Simulation summary

crystal & symmetry & system & theory & magnetization M [μB/atom] & observed \\
\hline
trigonal MnAs$_2$O$_6$ & P$\bar{3}$1m & parallel spin alignment & PBE0 & 0.56 & - \\
cubic TiMnFe$_4$ & F$\bar{4}$3m & [001], [110] shear strain component = +2.25% & AM05 & 1.60 & - \\
tetragonal Ni$_8$Li & I4/mmm & - & DFT (r2SCAN) & 0.60 & - \\
hexagonal Mn$_3$PbGe$_2$ & P6/mmm & - & PBEsol+SOC & 0.95 & - \\
hexagonal LaNiAs & P6$_3$/mmc & in the LaNiSb lattice & hybrid DFT (HSE06) & 0.00 & - \\
MnPd2Sn & Fm-3m & - & DFT (r2SCAN) & 1.09 & saturation moment per atom = 1.058 μB (saturation magnetisation) \\
cubic MgCoIrSn & F$\bar{4}$3m & +3% (110) biaxial strain, out-of-plane dimension fixed & DFT (PBEsol) & 0.11 & - \\
Cs2MnI6 & Fm-3m & - & MS1 & 0.33 & - \\
trigonal PtRuF$_6$ & P312 & in the NiRuF$_6$ lattice & DFT (r2SCAN) & 0.00 & - \\
O'3-NaNiO$_2$ & - & biaxially strained by -0.75% in the (001) plane & DFT (r2SCAN) & 0.25 & - \\
tetragonal MnPt$_7$ & I4/mmm & - & AM05 & 0.54 & - \\
orthorhombic Ru$_5$Al$_2$In & Cmmm & - & DFT (r2SCAN) & 0.28 & - \\
trigonal RbAgRuCl$_6$ & P312 & in the KAgRuCl$_6$ lattice & hybrid DFT (HSE06) & 0.22 & - \\
monoclinic MnI$_2$ & C2/m & in the MnAt$_2$ lattice & rVV10 & 0.00 & - \\
tetragonal CoIr$_4$Zn & P4/mmm & in the CoPt$_4$Zn lattice & SCAN+rVV10 & 0.32 & - \\
cubic Ru$_2$CoSi & F$\bar{4}$3m & in the Fe$_2$CoSi lattice & HSEsol & 0.99 & - \\
Co7Sn & Fm-3m & +2.4% uniaxial strain along [110] & DFT-LDA & 1.12 & - \\
cubic NaAu$_3$MnTe$_4$ & P$\bar{4}$3m & - & DFT (r2SCAN) & 0.37 & - \\
rhombohedral Sc$_3$FeS$_6$ & R$\bar{3}$ & - & optB88-vdW & 0.30 & - \\
orthorhombic Ca$_3$Fe$_2$CuO$_8$ & Pmmm & - & DFT (r2SCAN) & 0.55 & - \\
tetragonal HfMnPd$_6$ & P4/mmm & - & DFT-LDA & 0.50 & - \\
cubic CoPt$_3$ & Pm$\bar{3}$m & under uniaxial strain of +1% in the [001] direction, other dimensions fixed & DFT (r2SCAN) & 0.76 & unstrained Co0.25Pt0.75 (Pm-3m): saturation moment per atom = 0.61 μB \\
monoclinic C$_{14}$H$_{20}$CuF$_{12}$N$_2$O$_2$ & P2/c & at 1.5 GPa & TASK & 0.02 & - \\
tetragonal AgCo$_4$ & I4/m & biaxially strained by +3% in the (001) plane & MS1 & 1.43 & - \\
VGeO4 & I-4 & - & DFT-LDA & 0.17 & - \\
K2UF6 & P-62m & - & DFT (r2SCAN) & 0.22 & - \\
cubic ordered PuSe$_{0.25}$S$_{0.75}$ & Pm$\bar{3}$m & biaxially strained by +0.8% in the (001) plane & hybrid DFT (HSE06) & 2.82 & - \\
rhombohedral FePtF$_6$ & R$\bar{3}$ & - & MVS & 0.50 & - \\
Co2CuAl3 & P3m1 & - & DFT-LDA & 0.48 & - \\
Fe4CoNi15 & P4/mmm & -3% uniaxial strain along [110] & optPBE-vdW & 1.10 & - \\
cubic ordered Ta$_{0.75}$Nb$_{0.25}$FeCoGa & P$\bar{4}$3m & at 6 GPa & BEEF-vdW & 0.25 & - \\
cubic U$_3$As$_4$ & I$\bar{4}$3d & - & BLYP & 0.85 & saturation moment per atom = 0.784 μB (Th3P4 type) \\